First-principles data

* InGa3N4 (R3m), +2.25% shear strain between [1-100] and [11-20]: SevenNet-0 (machine-learned potential) strain energy 1.625 meV/atom, σ_shear 1.811 GPa
* CdS (Pmmn, orthorhombic): DFT-PBEsol volume per atom 27.1 Å³ per atom [lab value: CdS (F-43m): volume 24.81 Å³/atom (diffraction)]
* MoTiTe4 (P-6m2, hexagonal): r²SCAN+rVV10 density of states within about 0.2 eV of the Fermi energy 0.233 states/eV per atom
* InScTe2 (P6_3/mmc, hexagonal): DFT-PBEsol density of states within about 0.2 eV of the Fermi energy 0.191 states/eV per atom, VRH shear modulus G 24.08 GPa, VRH Young's modulus 59.44 GPa, elastic tensor component C11 60.96 GPa, elastic tensor component C12 20.81 GPa, elastic tensor component C13 24.62 GPa
* Cu2SiS3 (Cmc2_1, orthorhombic), -2% equibiaxial strain in (001): DFT-PBEsol strain energy 7.972 meV/atom, average in-plane stress (σ_xx + σ_yy)/2 (tensile > 0) -3.802 GPa
* Al3Nb (Pm-3m, cubic): DFT-HSE06 volume per atom 15.7 Å³ per atom
* MnIrTe (F-43m): DFT (LDA) lowest ω_opt(Γ) (< 0 if imaginary) 174.5 1/cm
* Sr2BaAs2 (P-3m1, trigonal): MACE-MPA-0 (machine-learned potential) elastic tensor component C44 24.77 GPa, highest Γ-point phonon frequency of the simulation cell 146.4 1/cm, Poisson's ratio (Hill) 0.281, polycrystalline longitudinal sound velocity 3.545 km s⁻¹, transverse elastic wave velocity in the polycrystal 1.957 km s⁻¹, elastic Debye temperature θ_D 196.2 K
* MgSbSe2I (C2/m), +0.8% uniaxial strain along [100]: DFT-HSE06 theoretical minimum vertical band gap 1.934 eV
* Na2TeBr3Cl3 (Cm, monoclinic): DFT-HSE06 (remark: without LO-TO splitting) highest optical phonon frequency at Γ 272 1/cm
* Al2In4NAs5 (Pm, monoclinic), keeping the In4Al2NP5 lattice: DFT-r2SCAN ⟨d_NN⟩ 2.335 angstrom, average distance from the As site to its 4 nearest neighbors 2.485 angstrom
* CaK2H3F (Immm, orthorhombic), +1% equibiaxial strain in (001): DD-r²SCANH theoretical bandgap energy 6.41 eV